## KGaTe2 (I-42d)
MS0 results
computed bandgap energy: 1.75 eV

## In3AlSb4 (P2/m)
GGA-PBEsol results
N(E) within ~0.4 eV of E_F: 0.566 states/eV per atom
energy relative to the C2/m ordering with 42% unlike pairs: 3.320 meV per atom

## Sc6PSb5 (C2/m)
GGA-PBEsol results
average volume per atom: 23.4 Å³/atom

## Mo3TaSSe7 (Pm)
r2SCAN+D3(BJ) results
N(E) within ~0.4 eV of E_F: 0.292 states/eV per atom

## AlScBaO4 (Imma)
vdW-DF-C09 results
computed lowest direct band-gap energy E_dir: 3.015 eV

## Pd6ZrLa (P4/mmm), uniaxially strained by +0.75% along [100]
MACE-MPA-0 (machine-learned potential) results
average volume per atom: 17.8 Å³/atom

## LaMg2Sr (Fm-3m)
SOGGA results
bulk modulus K: 29 GPa

## Be3Cd5S7Te (Cm), uniaxially strained by -3% along [010]
HSE results
computed bandgap energy: 2.16 eV

## IrAsO4 (C2/c)
GGA-PBEsol results
average volume per atom: 11.7 Å³/atom

## Rh4Cu2In2BC (I4/mmm)
r²SCAN results
computed bandgap energy: 0.00 eV

## Mo15Ta (Pm-3m), (001) biaxial strain, ε = +1.5%
HSE12 results
average volume per atom: 15.8 Å³/atom

## AlCr4 (I4/m)
PET-OMat-S (machine-learned potential) results
bulk modulus K: 190 GPa

## plattnerite (PbO2), (001) biaxial strain, ε = +3%
r²SCAN results
average volume per atom: 14.7 Å³/atom
measured: unstrained PbO2 (P42/mnm): volume 13.88 Å³/atom (diffraction)

## MnN (I4/mmm), (100) biaxial strain, ε = +1%
HSE results
magnetic moment: 0.00 μB per atom

## Sn2Ag3Cu3Sb2 (Pm)
DFT-LDA results
average volume per atom: 18.5 Å³/atom

## Co5Fe3 (Pmmm)
MACE-MPA-0 (machine-learned potential) results
formation energy per atom: -0.02 eV/atom

## Zr3SiO8 (I-42m)
MACE-MPA-0 (machine-learned potential) results
average volume per atom: 11.2 Å³/atom

## SnZnCuAgTe4 (C2)
r²SCAN results
unit-cell parameter a: 8.814 angstrom
lattice parameter b: 12.49 angstrom
unit cell dimension c: 6.235 angstrom
crystallographic density D_x: 5.922 g cm⁻³
⟨d_NN⟩: 2.635 angstrom

## TiPdAl (P63/mmc)
EAM (force field) results
Voigt–Reuss–Hill shear modulus: 25.81 GPa
Young's modulus (Voigt–Reuss–Hill average): 70.85 GPa
elastic stiffness constant C11: 142.4 GPa
elastic stiffness constant C12: 80.09 GPa
elastic stiffness constant C13: 51.52 GPa
elastic stiffness constant C33: 182.3 GPa

## CdPb2S2Se (Imm2)
r²SCAN results
direction-averaged hole mass m_h (harmonic mean): 0.260 m0

## Ga2ScYN4 (R3m)
GGA-PBEsol results
direction-averaged hole mass m_h (harmonic mean): 0.556 m0

## AlZnTi (P6_3/mmc), uniaxially strained by +2% along [1-100]
HSE results
computed bandgap energy: 0.00 eV

## A15 SnTa3, uniaxially strained by +3% along [111]
r²SCAN results
average volume per atom: 18.7 Å³/atom
measured: unstrained SnTa3 (Pm-3n): volume 18.36 Å³/atom (diffraction)

## In3GaAs4 (I4/mmm), +0.8% biaxial strain in the (001) plane
r²SCAN results
N(E) within ~0.2 eV of E_F: 0.544 states/eV per atom
strain energy E_s: 1.458 meV per atom
⟨σ_∥⟩ (tension positive): 1.302 GPa